GGA-PBEsol predicts that SrMg (Pm-3m) (remark: without LO-TO splitting) has a highest phonon wavenumber at q = 0 (without LO–TO splitting) of 171 cm-1.

PET-OMat-S (machine-learned potential) predicts that hexagonal BaCl2 has a V/N of 30.4 Å³ per atom. Measurements on BaCl2 (Fm-3m) find a volume of 32.95 Å³/atom (diffraction).

SevenNet-0 (machine-learned potential) predicts that Ga2PSb (P3m1) ((0001) biaxial strain, ε = -1%) has an energy relative to the unstrained structure of 1.334 meV/atom and a ⟨σ∥⟩ (tension positive) of -0.874 GPa.

r2SCAN+rVV10 gives AuCu5Sn6 (P-3m1) a density of states N(E) averaged over approximately EF ± 0.4 eV of 0.306 states/eV per atom.

GGA-PBEsol predicts that HfMoNb2N4 (Pmm2) (fixed HfZrNb2N4 cell) has a density of states N(E) averaged over approximately EF ± 0.2 eV of 0.219 states/eV per atom.

PET-OMat-S (machine-learned potential) gives CoPt3GeSi3 (Pm) a min. optical phonon freq. at Γ (imag. as negative) of 58.01 cm-1.

SevenNet-0 (machine-learned potential) gives orthorhombic-I ZrO2 an energy difference ΔE with respect to the fluorite structure of -57.07 meV/atom.

HSE gives Al2AsSb (P-4m2) (+2% strain along [110], no Poisson relaxation) a theoretical Eg of 1.37 eV.

r²SCAN gives NbPbS2 (P63/mmc) a V/N of 22.0 Å³ per atom.

GGA-PBEsol predicts that MgGeN2 (P21/c) has a theoretical Eg of 2.20 eV. When MgGeN2 (Pna21) is measured, the band gap is 4.28 eV (film, optical transmittance).

GGA-PBE predicts that HfZrSiGeO8 (I-4m2) (uniaxial [110] strain of -3%) has a V/N of 11.4 Å³ per atom.

GGA-PBEsol predicts that MgZn3O4 (P3m1) ((11-20) biaxial strain, ε = +2.4%) has a min. optical phonon freq. at Γ (imag. as negative) of 68.50 cm-1.

GGA-PBEsol predicts that NdPd2Si2 (I4/mmm) ((001) biaxial strain, ε = +0.8%) has a lattice parameter a of 4.170 Å, a lattice parameter c of 9.959 Å, a volumetric mass density of 7.925 g/cc, an average nearest-neighbor distance of 2.566 Å, a shortest Nd–neighbor distance in the first coordination shell of 3.177 Å and a longest Nd–neighbour distance in the first coordination sphere of 3.247 Å. As measured, unstrained NdPd2Si2 (I4/mmm) has a = 4.203, c = 9.891 Å (powder, diffraction).

HSE gives MnI2 (P-3m1) (P = 4 GPa) (remark: not the ground state) a largest single-site spin moment (m_max) of 4.489 μ_B. When MnI2 (CdI2 type, P-3m1) at ambient pressure is measured, the ordered moment is 4.6 μB (for Mn, helimagnetic phase).

GGA-PBEsol predicts that InAlPAs (R3m) (-1.5% biaxial strain parallel to (0001), zero out-of-plane strain) has a min. optical phonon freq. at Γ (imag. as negative) of 62.07 cm-1.

MACE-MPA-0 (machine-learned potential) predicts that Lu3CuS3Te2 (P-62m) has a V/N of 36.2 Å³ per atom.

GGA-PBE predicts that Mo2Rh (Fm-3m) has a density of states N(E) averaged over approximately EF ± 0.2 eV of 1.188 states/eV per atom and a Fermi velocity averaged over the Fermi surface of 3.556 10⁵ m/s.

GGA-PBEsol predicts that cubic CaTiO3 (Pm-3m) (P = 3 GPa) (remark: doubtful) has a direction-averaged hole mass mh (harmonic mean) of 1.120 mₑ.

LDA+U predicts that rhodochrosite (MnCO3) ((10-10) biaxial strain, ε = -1.5%) has a CBM effective mass of 1.21 mₑ.

GGA-PBE gives TiTaNb2 (Pmmm) (fixed TiTaW2 cell) a density of states N(E) averaged over approximately EF ± 0.2 eV of 1.522 states/eV per atom and a Fermi velocity averaged over the Fermi surface of 4.333 10⁵ m/s.

GGA-PBEsol predicts that rutile TiO2 (P42/mnm) has a heat of formation of -3.13 eV per atom. Experimentally, TiO2 (P42/mnm) has a formation enthalpy of -944 kJ/mol (rutile, 298 K).

GGA-PBE predicts that MgHg2ZnO4 (Pmmm) has a V/N of 13.0 Å³ per atom.

GGA-PBEsol predicts that Y3TaO7 (C2221) (+3% biaxial strain in the (001) plane, other dimensions held) has a CBM effective mass of 1.11 mₑ.

GGA-PBEsol gives Sr2TiMnO6 (P4/mmm) (P = 8 GPa) (remark: not the ground state) a volume change of -3.870 %.